formula & symmetry & system & functional & result & observed \\
\hline
rhombohedral MoLi$_{2}$Te$_{2}$ & R$\bar{3}$c & - & r2SCAN+rVV10 & density 4.99 g/cm³; energy above competing phases 110 meV/atom; cohesive energy 3.56 eV/atom & - \\
orthorhombic NiWB$_{2}$ & Cmcm & H at an interstitial site & r2SCAN & binding energy of one added H atom -1.37 eV; volume that one added H atom takes up 2.8 Å³; change of the cell's net moment with one H atom added 0.50 μB & - \\
Cu2HfSi2S6 & C2 & - & r2SCAN & shear modulus 30 GPa; Young's modulus 80 GPa & - \\
(11$\bar{2}$0)-oriented rhombohedral AlInO$_{3}$ surface & R3c & - & r2SCAN & surface energy 1.52 J/m2 & - \\
monoclinic Co$_{4}$Ca$_{7}$Na$_{5}$N$_{12}$ & Pm & - & r2SCAN & largest atomic moment 1.65 μB; magnetisation 0.00 T; lead of parallel spins over the best other order -9 meV per magnetic atom & - \\
BeSiB2 & P42/mmc & - & r2SCAN & volume 9.6 Å³/atom & - \\
trigonal TaCo$_{20}$Se$_{42}$ & P$\bar{3}$ & - & r2SCAN+rVV10 & exfoliation energy 30.9 meV/Å²; exfoliation energy without the dispersion term 11.7 meV/Å² & - \\
tetragonal lithium aluminum oxide (LiAlO$_{2}$) & I4$_{1}$/amd & - & r2SCAN & volume 7.8 Å³/atom & LiAlO2 (P41212): volume 10.52 Å³/atom (diffraction) \\
Ga6Al7Sb13 & R3 & - & r2SCAN+rVV10 & bulk modulus 57 GPa & - \\
triclinic Sn$_{3}$S$_{2}$O$_{24}$Se$_{4}$ & P$\bar{1}$ & - & G0W0 with spin-orbit coupling & calculated band gap 5.50 eV & - \\
monoclinic GeNb$_{2}$Te$_{4}$ & C2/m & - & r2SCAN+rVV10 & density 7.10 g/cm³; energy above competing phases 176 meV/atom; cohesive energy 4.32 eV/atom; states at Fermi level 0.48 per eV per atom & - \\
Sr4Fe4O11 & Cmmm & - & r2SCAN+U & formation energy -2.33 eV/atom & - \\
rhombohedral gadolinia (Gd$_{2}$O$_{3}$) & R$\bar{3}$m & - & r2SCAN & energy above competing phases 107 meV/atom & - \\
orthorhombic thallium(III) fluoride (TlF$_{3}$) & Pnma & - & r2SCAN & volume 12.5 Å³/atom & volume 12.40 Å³/atom (diffraction) \\
CsTh$_{2}$AsP$_{2}$ & P$\bar{3}$m1 & - & r2SCAN+rVV10 & shear modulus 28 GPa; Young's modulus 73 GPa & - \\
rhombohedral Sn$_{2}$SbTe & R$\bar{3}$m & - & r2SCAN+rVV10 & formation energy -0.12 eV/atom & - \\